Simulation summary

Compound & Space group & Case & observed & Method & Remark & Result \\
\hline
CdHgI4 & P-4m2 & -0.75% biaxial strain in the (001) plane & - & PBE+D3(BJ) & - & calculated band gap 1.47 eV \\
Na3Y3Se5S & Cm & at 2 GPa & - & DFT (r2SCAN) & - & longest distance from Na to its first shell of neighbours 3.010 Å; change in volume -4.225 % \\
AgCu2Br3 & I-4m2 & - & - & PET-OMat-S (machine-learned potential) & - & shear modulus (Hill average) 8.27 GPa; Young's modulus (Hill average) 23.16 GPa; elastic constant C11 51.96 GPa; elastic constant C12 25.17 GPa; elastic constant C13 36.69 GPa; elastic constant C33 48.71 GPa \\
Sc2PtPd & Fm-3m & - & - & SCAN & - & density of states within about 0.2 eV of the Fermi level 0.566 states/eV per atom; mean Fermi velocity 6.595 10⁵ m/s \\
aluminium monosulfide & P63mc & - & - & r2SCAN+D3(BJ)-ATM & - & volume 21.9 Å³/atom \\
Y2Mn11Co6C3 & R-3m & - & - & DFT (PBE) & - & lattice constant a 8.554 Å; lattice constant c 12.36 Å \\
HfSnSi2O8 & Pm & - & - & MACE-MPA-0 (machine-learned potential) & - & formation energy -2.62 eV/atom \\
PbSi7 & Pm & - & - & PET-OMAD-S (machine-learned potential) & - & volume 22.0 Å³/atom \\
titanium monosilicide & Cmmm & +2% biaxial strain in the (100) plane & - & DFT (PBEsol) & doubtful & energy relative to the unstrained cell 6.868 meV/atom \\
molybdic oxide & - & nanosheet & - & PW91+SOC & - & electron affinity 6.70 eV \\
CoCO3 & R-3c & - & - & LAK & - & largest spin moment on one atom 2.723 μB \\
PbSnSSe & Pmm2 & - & - & PET-OMAD-S (machine-learned potential) & doubtful & volume 26.1 Å³/atom \\
ScTaC2 & P63/mmc & -0.5% biaxial strain in the (11-20) plane & - & DFT (PBE) & - & strain normal to the (11-20) plane 0.308 % \\
vacancy-ordered double perovskite caesium hexachloroplatinate & - & -0.75% biaxial strain in the (001) plane & - & DFT (PBEsol) & - & static dielectric constant 5.5 \\
HfZrS2Se2 & P-3m1 & +3% uniaxial strain along [1-100] & - & MACE-MPA-0+D3(BJ) (machine-learned potential) & without LO-TO splitting & highest zone-center phonon 305 cm-1 \\
CuBiCl4 & R-3m & - & - & DFT (PBE) & - & formation energy -0.60 eV/atom \\
germanium & - & - & volume = 22.63 Å³/atom (diffraction) & DFT (LDA) & - & volume 22.6 Å³/atom \\
Pt6TiSi2 & P-62m & - & - & PET-OMAD-S (machine-learned potential) & without LO-TO splitting & highest zone-center phonon 346 cm-1 \\
Mo10Ge3Si3 & Fmm2 & -2.4% uniaxial strain along [100] & - & DFT (PBE) & - & density of states within about 0.4 eV of the Fermi level 0.674 states/eV per atom; energy relative to the unstrained cell 8.818 meV/atom; uniaxial stress, positive in tension -7.983 GPa \\
ZrSi5N8 & I-4 & - & - & PET-MAD-S 1.6 (machine-learned potential) & - & elastic constant C11 269.1 GPa; elastic constant C12 293.8 GPa; elastic constant C13 189.8 GPa; elastic constant C33 274.3 GPa; elastic constant C44 126.0 GPa \\
ZnCdSeTe & Pmm2 & -1% uniaxial strain along [010] & - & DFT (PBEsol) & - & lattice constant a 4.269 Å; lattice constant b 4.242 Å; lattice constant c 18.37 Å; density 5.755 g/cm³; mean distance to the nearest neighbour 2.581 Å; shortest distance from Se to its first shell of neighbours 2.494 Å \\
InAl3P2As2 & Pmm2 & - & - & PBE0@PBE & - & calculated band gap 2.43 eV \\
TiHfCN & Pm & +1.6% uniaxial strain along [001] & - & MACE-MPA-0 (machine-learned potential) & - & energy relative to the unstrained cell 3.814 meV/atom; uniaxial stress, positive in tension 6.798 GPa \\
MnAl12Pb16 & Cm & - & - & DFT (PBE) & - & magnetic moment 0.11 μB/atom \\